Task: estimate the optB88-vdW result for silver tantalate (No. 161).
Answer: ΔEf -2.23 eV/atom

Task: estimate the BEEF-vdW, with its ensemble's spread result for rock-salt LaS (Fm-3m).
Answer: ΔEf -2.18 eV/atom
In the lab, it shows a formation enthalpy of -456 kJ/mol (298 K).

Q: What does revPBE+D3 give for Cu3Mg(OH)6Cl2 (No. 164)?
A: The ΔEf is -0.97 eV/atom.

Task: estimate the BEEF-vdW result for rhombohedral SbI3 (R-3).
Answer: ΔEf -0.36 eV/atom
Experimentally, it has a formation enthalpy of -100 kJ/mol (298 K).

Q: What does BLYP give for NaAlGe (sodium aluminum germanide) (No. 129)?
A: The ΔEf is -0.28 eV/atom.

Task: estimate the revPBE+D3 result for gahnite (zinc aluminate).
Answer: ΔEf -2.57 eV/atom
When ZnAl2O4 (Fd-3m) is measured, the formation enthalpy is -493.6 kcal/mol (gahnite, 298 K).

Q: What does optB86b-vdW give for Ba4Au3Ge20 (barium gold germanide) (No. 223)?
A: The ΔEf is -0.36 eV/atom.

Q: What does vdW-DF3-opt2 give for epsilon-tellurium tetraiodide?
A: The ΔEf is -0.09 eV/atom.
As measured, TeI4 (phase not stated) has a formation enthalpy of -45.18 kJ/mol (298.15 K, vapour pressure).

Q: What does r²SCAN+rVV10, corrected for spin-orbit coupling give for rock-salt BaTe (Fm-3m)?
A: The ΔEf is -2.11 eV/atom.
As measured, it has a formation enthalpy of -269.6 kJ/mol, or -1.397 eV/atom.

Task: estimate the PBE+U result for rock salt cobalt monoxide.
Answer: ΔEf -1.18 eV/atom
In the lab, it shows a formation enthalpy of -237.7 kJ/mol (298 K).

Task: estimate the vdW-DF3-opt2 result for Zn3In2S6 (zinc indium sulfide) (No. 156).
Answer: ΔEf -0.68 eV/atom

Task: estimate the B3LYP result for strontium hydroxide (No. 62).
Answer: ΔEf -1.96 eV/atom
As measured, it has a formation enthalpy of -959 kJ/mol (298 K).

Q: What does AM05 give for A15 V3Si (Pm-3n)?
A: The ΔEf is -0.54 eV/atom.
When V3Si (Pm-3n) is measured, the formation enthalpy is -36 kcal/mol (298 K).

Task: estimate the GGA-PBE result for platinum manganese (No. 123).
Answer: ΔEf -0.47 eV/atom

Task: estimate the revPBE+D3 result for beta-Ag8SnSe6 (remark: it relaxed far from the starting structure).
Answer: ΔEf -0.07 eV/atom
When it is measured, the formation enthalpy is -320 kJ/mol (from the EMF of concentration cells).

Q: What does HSEsol give for the Pd-Al compound Pd2Al (No. 62)?
A: The ΔEf is -1.00 eV/atom.

Task: estimate the r²SCAN+rVV10, corrected for spin-orbit coupling result for KGaSnSe4 (potassium gallium tin selenide) (No. 23).
Answer: ΔEf -0.82 eV/atom

Q: What does LAK give for thorium monosulfide (No. 225)?
A: The ΔEf is -1.94 eV/atom.
Experiment gives it a formation enthalpy of -94.5 kcal/mol (single crystal, 298 K).

Q: What does HSEsol give for spinel-type mercuric potassium cyanide?
A: The ΔEf is 0.06 eV/atom.
Experimentally, it has a formation enthalpy of -32.2 kJ/mol, or -0.0303 eV/atom.

Q: What does BEEF-vdW give for GdRh2Si2 (I4/mmm)?
A: The ΔEf is -1.07 eV/atom.

Q: What does DFT-LDA give for LaSbS2Br2 (No. 14)?
A: The ΔEf is -1.35 eV/atom.

Q: What does vdW-DF-cx give for tetragonal cesium superoxide (No. 139)?
A: The ΔEf is -0.98 eV/atom.
As measured, CsO2 (I4/mmm) has a formation enthalpy of -70.5 kcal/mol (298 K).

Task: estimate the RPBE result for chiolite Na5Al3F14.
Answer: ΔEf -3.12 eV/atom
Experiment gives it a formation enthalpy of -7581.4 kJ/mol (chiolite, single crystal, 298.15 K, solid-electrolyte emf).

Task: estimate the DFT-LDA result for distorted inverse spinel lithium copper vanadate.
Answer: ΔEf -2.07 eV/atom

Task: estimate the r²SCAN, corrected for spin-orbit coupling result for Ga4SnSe7 (gallium tin selenide) (No. 7).
Answer: ΔEf -0.67 eV/atom

Q: What does BLYP give for HgCdSBr (No. 65)?
A: The ΔEf is -0.48 eV/atom.

Task: estimate the HSE result for cadmium telluromolybdate (No. 113).
Answer: ΔEf -1.48 eV/atom

Task: estimate the DFT-LDA result for Cs4Ge(P2Se6)2 (No. 29).
Answer: ΔEf -0.56 eV/atom

Q: What does B3LYP give for cotunnite-type calcium hydride?
A: The ΔEf is -0.69 eV/atom.
Measurements on it find a formation enthalpy of -189 kJ/mol (298.15 K).

Task: estimate the PET-OMATPES (a learned potential that was trained on r²SCAN), at its own relaxed structure and not DFT's result for pyrite-type osmium disulfide (No. 205).
Answer: ΔEf -0.49 eV/atom
In experiments on OsS2 (Pa-3), the formation enthalpy is -0.5103 eV/atom (cubic, 298 K).

Q: What does B3LYP give for Ca2Ta2O7 (C2)?
A: The ΔEf is -3.35 eV/atom.

Q: What does rev-vdW-DF2 give for δ-aluminium oxyhydroxide (No. 31)?
A: The ΔEf is -2.42 eV/atom.
Measurements on AlO(OH) (boehmite, Cmcm) find a formation enthalpy of -987.4 kJ/mol (298 K).